Computed values

As measured, Se2Zr (P-3m1) has a smallest direct gap of 1.61 eV. When Se2Zr (#186) is calculated with HSE06, the calculated minimum direct energy gap is 1.823 eV. When ordered Cd0.25Zn0.75S0.75Te0.25 (#156) (uniaxial [1-100] strain of +0.75%) is calculated with PBEsol, the lowest optical phonon frequency at Γ (imaginary shown as negative) is 37.04 cm⁻¹. When Pt2W (#71) (at a pressure of 8 GPa) is calculated with PBEsol, the density of states N(E) averaged over approximately EF ± 0.2 eV is 0.532 states/eV per atom and the average Fermi velocity is 5.878 10⁵ m/s. We ran MACE-MPA-0 (machine-learned potential) on ordered LiTlS0.5Te1.5 (#5) (-0.5% isotropic strain within the (001) plane) and found that its lowest optical phonon frequency at Γ (imaginary shown as negative) is 34.74 cm⁻¹. When HgMn3S2Te2 (#160) is calculated with HSE06 (remark: not the ground state), the calculated E_gap is 0.62 eV. When C2SiW (#31) is calculated with MACE-MPA-0 (machine-learned potential), the K0 is 182 GPa. When Ga4In2PSb5 (P3m1) (+2.4% biaxial strain in the (11-20) plane) is calculated with MACE-MPA-0 (machine-learned potential), the volume is 31.2 Å^3/atom. When AlB3P2Sb2 (Cmm2) is calculated with PBEsol, the K0 is 104 GPa. When Ca2H8PdPt (#12) is calculated with r2SCAN0, the calculated E_gap is 2.72 eV. When NiPdSi2Zr (#119) is calculated with PBEsol, the density of states N(E) averaged over approximately EF ± 0.2 eV is 0.611 states/eV per atom, the Hill-averaged shear modulus GH is 73.34 GPa, the VRH Young's modulus is 193.7 GPa, the C11 is 241.6 GPa, the C12 is 128.6 GPa and the C13 is 150.0 GPa. When Cs2CuF6Pb (#225) is calculated with SevenNet-l3i5 (machine-learned potential), the C11 is 22.65 GPa, the C12 is 63.25 GPa and the C44 is 19.25 GPa. When AsSb5Y3Zr3 (#8) is calculated with PET-MAD-S 1.6 (machine-learned potential), the Hill-averaged shear modulus GH is 38.42 GPa, the VRH Young's modulus is 98.61 GPa, the maximum phonon frequency at Γ (simulation cell) is 218.8 cm⁻¹, the mixing energy relative to YZrSb2 and YZrAs2 in the R-3m structure is -1.586 meV atom⁻¹, the Voigt-Reuss-Hill Poisson ratio ν_VRH is 0.283 and the polycrystalline longitudinal elastic wave velocity vl is 4.435 km s⁻¹. When Si4Ti3W (#25) is calculated with PBEsol, the volume is 14.5 Å^3/atom. We ran SevenNet-l3i5+D3(BJ) (machine-learned potential) on Ag3LiSe4Ti (#215) and found that its E_f is -0.54 eV atom⁻¹. When C5Si4Ti (#82) is calculated with PET-MAD-S 1.6 (machine-learned potential), the K0 is 204 GPa. We ran PBEsol on ordered In0.25Ga0.25Al0.5P (#38) and found that its volume is 21.5 Å^3/atom.